Sr2Au3Ge [R-3m] / vdW-DF-cx (remark: without LO-TO splitting) / highest phonon wavenumber at q = 0 (without LO–TO splitting): 168 1/cm
trigonal Ba3SrTaNbSe9 [#156] / HSEsol / computed E_gap: 0.64 eV
tetragonal La2PdZnAs2O2 [#115], under biaxial strain of +2.4% in the (110) plane / DFT (r2SCAN) (remark: without LO-TO splitting) / highest phonon wavenumber at q = 0 (without LO–TO splitting): 439 1/cm
tetragonal Y2NBi [#129] / PET-MAD-S 1.6 (machine-learned potential) (remark: without LO-TO splitting) / highest phonon wavenumber at q = 0 (without LO–TO splitting): 501 1/cm
monoclinic NaLiAu2F8 [#12], +3.6% biaxial strain in (001), no Poisson relaxation / hybrid DFT (HSE06) / average nearest-neighbor distance: 1.956 Å / shortest F–neighbor distance in the first coordination shell: 1.912 Å / largest F–ligand distance in the first coordination shell: 1.934 Å
triclinic ZnIn2S2Se2 [#1], under 4 GPa / SCAN0 / computed minimum direct band gap: 3.158 eV
orthorhombic Cr2InB2 [#65], +3% axial strain in the [010] direction / v2-sregTM / near-Fermi-level density of states (DOS, window half-width ≈ 0.2 eV): 0.729 states/eV per atom
Sr2HgGe [Fm-3m] / DFT (r2SCAN) / Poisson's ratio (Hill): 0.209 / longitudinal acoustic velocity (polycrystalline average): 3.428 km/s / transverse sound velocity v_t of the polycrystalline aggregate: 2.079 km/s / Debye temperature from elastic wave velocities: 220.8 K
MgSiO3 post-perovskite [#63], [010], [100] shear strain component = +1.12% / hybrid DFT (HSE06) / computed minimum direct band gap: 7.098 eV / strain energy: 0.229 meV atom⁻¹ / σ_shear: 0.811 GPa; vs experiment: unstrained MgSiO3 (enstatite, Pbca): band gap 8.8 eV (300 K, normal-incidence specular reflectance)
tetragonal LaCo2B2 [#139], -3% biaxial strain in (001), no Poisson relaxation / hybrid DFT (HSE06) / computed E_gap: 0.00 eV; vs experiment: unstrained LaCo2B2 (I4/mmm): band gap 0 eV (metallic, no gap)
ScNi4Ag [F-43m] / PET-OMat-S (machine-learned potential) / isotropic shear modulus μ (Hill approximation): 74.27 GPa / VRH-averaged elastic modulus E: 191.2 GPa / c11: 232.3 GPa / c12: 108.1 GPa / c44: 83.70 GPa / Poisson's ratio (Hill): 0.287
tetragonal YMoGe [#129], constrained to the YTaGe lattice / hybrid DFT (HSE06) / net spin moment: 0.21 μB per atom
rhombohedral Y6BiO12 [#148] / SG4 / computed E_gap: 0.00 eV
tetragonal Pt4GaAl3 [#123] / DFT-PBEsol / wavenumber of the lowest-lying optical phonon at the Brillouin zone centre (negative if imaginary): 30.11 1/cm
cubic TaC / hybrid DFT (HSE06) / computed E_gap: 0.00 eV
hexagonal CoPd5 [#189] / HSEsol / near-Fermi-level density of states (DOS, window half-width ≈ 0.2 eV): 0.513 states/eV per atom / degree of spin polarisation around E_F: -56.23 % / maximum local spin moment: 2.580 Bohr magnetons
monoclinic Rb4TeSeS4 [#8] / DFT-PBEsol / electron effective mass m*: 0.59 m_0
InSbS3 [Pnma] / MACE-MPA-0 (machine-learned potential) / average volume per atom: 25.9 Å³ per atom
orthorhombic ZrVNb2N4 [#25], constrained to the ZrTaNb2N4 lattice / LAK / near-Fermi-level density of states (DOS, window half-width ≈ 0.2 eV): 0.465 states/eV per atom
orthorhombic Ga3AlAsSb3 [#25] / DFT-PBEsol / average volume per atom: 27.1 Å³ per atom
orthorhombic K2NaLiTeSe [#24] / DFT-PBEsol (remark: doubtful) / orientationally averaged effective hole mass (harmonic average): 0.729 m_0
tetragonal Sc2InAlN4 [#99] / HISS / average volume per atom: 10.8 Å³ per atom
tetragonal LaZnGa [#129] / DFT-PBEsol / average volume per atom: 22.7 Å³ per atom
M-YNbO4 / DFT (r2SCAN) / Debye temperature from elastic wave velocities: 494.1 K
θ-MnN [I4/mmm], +0.8% biaxial strain in the (001) plane / rev-vdW-DF2+SOC / computed E_gap: 0.00 eV
tetragonal BaClBr [#129] / DFT (r2SCAN) / wavenumber of the lowest-lying optical phonon at the Brillouin zone centre (negative if imaginary): 60.35 1/cm / average κ_L at room temperature: 1.942 W/m·K / lattice thermal conductivity perpendicular to the c axis at room temperature: 2.052 W/m·K / c-axis component of the lattice thermal conductivity tensor at room temperature: 1.721 W/m·K / average lattice thermal conductivity of the isotopically pure crystal at room temperature: 1.949 W/m·K
Mg2SiTe4 [I-42m] / DFT-PBEsol / computed minimum direct band gap: 1.877 eV
tetragonal Na3Hg2In3Te8 [#81] / DD-r²SCANH / computed minimum direct band gap: 1.542 eV
trigonal MoVS2Se2 [#156] / HSE06+D3(BJ) / E_f: -0.95 eV per atom
monoclinic K5CuO4 [#12] / DFT-PBEsol / average volume per atom: 18.9 Å³ per atom
NbS2 [R-3m], -1.5% biaxial strain in the (0001) plane / r²SCAN+D3(BJ) / wavenumber of the lowest-lying optical phonon at the Brillouin zone centre (negative if imaginary): 230.6 1/cm
ScHfN2 [P63/mmc] / DFT-PBEsol / c33: 488.0 GPa / c44: 132.4 GPa / Poisson's ratio (Hill): 0.225 / longitudinal acoustic velocity (polycrystalline average): 6.976 km/s / transverse sound velocity v_t of the polycrystalline aggregate: 4.156 km/s / Debye temperature from elastic wave velocities: 609.8 K